First-principles data

cubic CoSe2(001) surface (Pa-3, #205), d_slab = 5.8 Å; PBE; surface formation energy 0.4 J/m^2
Cs5AgSe3 (P31m, #157), Ag_Cs^0 (3-fold site), 27-site supercell; LDA; computed largest E_g near the Fermi energy 0.701 eV; computed gap between the highest occupied and lowest unoccupied levels 0.701 eV
t-ZrO2(100) surface, d_slab = 10.8 Å; PBEsol; average nearest-neighbor distance 2.030 angstrom; slab thickness between the outermost nuclei 9.408 angstrom; shortest interatomic distance 1.998 angstrom
α-GeSe (Pnma, #62), freestanding sheet, 1 ML; LDA; valence band maximum below the vacuum level 4.4 eV; vs measured: GeSe (orthorhombic (GeS-type, Pnma)): ionisation energy 5.47 eV (photoemission)
InGaAl2N4 (Pm, #6), Hg_Ga, 1/4 substitution; SevenNet-0 (machine-learned potential); substitution energy 3.9 eV
ScAlPAs (Pmn21, #31), Al_i^0, vs. pure elements, 32 atoms/cell; PET-OMAD-S (machine-learned potential); defect formation energy -0.2 eV
CuCrBr4 (P2/m); rVV10; density of states N(E) averaged over approximately E_F ± 0.4 eV 0.621 states/eV per atom; spin polarisation of the electronic states near the Fermi level 58.60 %; largest atomic spin magnetic moment 2.870 μ_B
SiGe2N4 (P21/m, #11); LDA; m_e* 0.41 m_e
gamma-P3N5; r2SCAN; a-axis lattice constant 2.611 angstrom; b 12.90 angstrom; lattice parameter c 4.420 angstrom; vs measured: a = 2.617 Å (powder, synchrotron XRD, on the paper's own axes)
Al3As2Sb(11-20) surface (P3m1, #156), d_slab = 10.3 Å; PBEsol; valence band maximum below the vacuum level 5.1 eV
Ga4Se3S (P3m1), neutral S vacancy, 32-atom cell; revPBE+D3(BJ); computed gap between the highest occupied and lowest unoccupied levels 0.328 eV
YNbSi4 (Amm2, #38); PET-OMAD-S (machine-learned potential) (remark: without LO-TO splitting); highest phonon wavenumber at q = 0 (without LO–TO splitting) 445 cm^-1